r²SCAN+rVV10 gives CuC6O2NH4 (space group Fdd2) a separation between the STH level and the top of the valence band of 1.23 eV and a self-trapping energy EST of a hole of 0.652 eV. r2SCAN gives B in an interstitial position (B(i)) in gamma-Ni31Si12 (remark: with the framework broken) a binding energy for single-B insertion of -0.45 eV. r²SCAN+rVV10 predicts that CuPt-type In0.5Ga0.5P has a total magnetic moment per atom of 0.00 μB/atom. an optimally tuned hybrid (PBE-based, with a spin-orbit correction) gives Tl2HgSnSe4 (space group I-42m) a computed Eg,dir − Eg,fund (OT hybrid functional) of 0.00 eV. r2SCAN predicts that the (210) surface of IrO2 (space group P42/mnm) has a work function Φ of 5.73 eV. r2SCAN predicts that alpha-manganese monoarsenide has a total magnetic moment per atom of 1.82 μB/atom. Experiment gives MnAs (P63/mmc) a saturation moment per atom of 1.725 μB (hexagonal NiAs-type, 4.2 K). r2SCAN predicts that YCu (space group Pm-3m) has a volumetric mass density of 6.09 g/cc, an energy above the convex hull of competing phases of 20 meV atom⁻¹, a cohesive energy Ec of 4.24 eV per atom and a DOS at the Fermi level of 0.54 per eV per atom. r2SCAN predicts that the (01-2) surface of Fe7Al12 (space group P-1) has a work function Φ of 4.30 eV. r2SCAN predicts that Hf2Ni2Sn (space group P42/mnm) has a G of 78 GPa and a Young's modulus E of 200 GPa. r2SCAN predicts that AlGe (space group P21/c) has a volumetric mass density of 3.93 g/cc and a cohesive energy Ec of 3.70 eV per atom. harmonic phonons (r²SCAN, with PBEsol+U's Born charges) gives Ba3Mn2O8 (barium hypomanganate) (space group R-3m) a r2SCAN frequency of the lowest optical mode at Γ (negative values denote imaginary frequencies) of 43 cm^-1, a highest q = 0 phonon frequency from the analytic part of the r2SCAN dynamical matrix of 845 cm^-1, a r2SCAN frequency of the softest cell-doubling mode (imaginary shown as negative) of 29 cm^-1, a largest imaginary phonon frequency (r2SCAN, given as negative, 0 if none) of 0 cm^-1, a maximum phonon frequency (r2SCAN) of 897 cm^-1 and a mean phonon wavenumber at the r²SCAN level of 318 cm^-1. r2SCAN predicts that xenotime-type ErAsO4 (remark: 4f moments left out) has a total magnetic moment per atom of 0.00 μB/atom. r2SCAN predicts that Sr2VCl6 (space group P21/c) has a K0 of 29 GPa. r2SCAN predicts that a (001) slab of CaHfIr (space group P4/nmm) has a work function Φ of 2.63 eV. r2SCAN predicts that a (110) slab of Mn2FeSi (space group F-43m) has a work function Φ of 4.74 eV. r2SCAN gives SmPd2Al3 (space group P6/mmm) a G of 66 GPa and a Young's modulus E of 168 GPa. r²SCAN, against HSE06's band edges gives a Pt atom occupying a Ti lattice site (PtTi) in ordered Hf0.25Ti0.75O2 (space group P2/c) a donor energy level below the bottom of the conduction band of 3.20 eV, an acceptor ionisation energy (EA − EV) of 3.20 eV and an energy separation between the deepest defect level and the nearest band edge of 1.24 eV. r2SCAN gives RbGa7 (space group R-3m) a volumetric mass density of 5.30 g/cc, an energy above the convex hull of competing phases of -37 meV atom⁻¹, a cohesive energy Ec of 2.73 eV per atom and a DOS at the Fermi level of 0.20 per eV per atom. the study of adsorption in HSE06+D4 (starting from r²SCAN+rVV10's structures) gives a (010) slab of BaAg2SiS4 (space group I222) a ΔE_ads of O (HSE06-D4) of 1.32 eV, a ΔE_ads of S (HSE06-D4) of 0.45 eV and an E_ads(O) − E_ads(S) (HSE06+D4) of 0.865 eV. r2SCAN predicts that LaIrCu (space group Pnma) has a G of 27 GPa and a Young's modulus E of 74 GPa. r2SCAN gives PrMnSi (space group P4/nmm) a volumetric mass density of 5.78 g/cc, an energy above the convex hull of competing phases of -47 meV atom⁻¹ and a DOS at the Fermi level of 0.27 per eV per atom. r2SCAN gives the (111) surface of FeB (space group Cmcm) (remark: on (111), next to Fe) a DFT-r2SCAN reaction barrier for H2 dissociation from the adsorbed molecular precursor of 0.21 eV, an energy barrier for dissociating gaseous H2 on the surface (r²SCAN) of 0.12 eV and a transition-state energy ETS for dissociative adsorption of H2 (r²SCAN) of 0.12 eV. r2SCAN gives KSrNb2O6 (space group P4/mmm) a volumetric mass density of 5.24 g/cc, an energy above the convex hull of competing phases of -17 meV atom⁻¹, a cohesive energy Ec of 6.24 eV per atom and a DOS at the Fermi level of 0.18 per eV per atom. r2SCAN gives V3WAl2C2 (space group P3m1) a ΔHf of -0.46 eV per atom.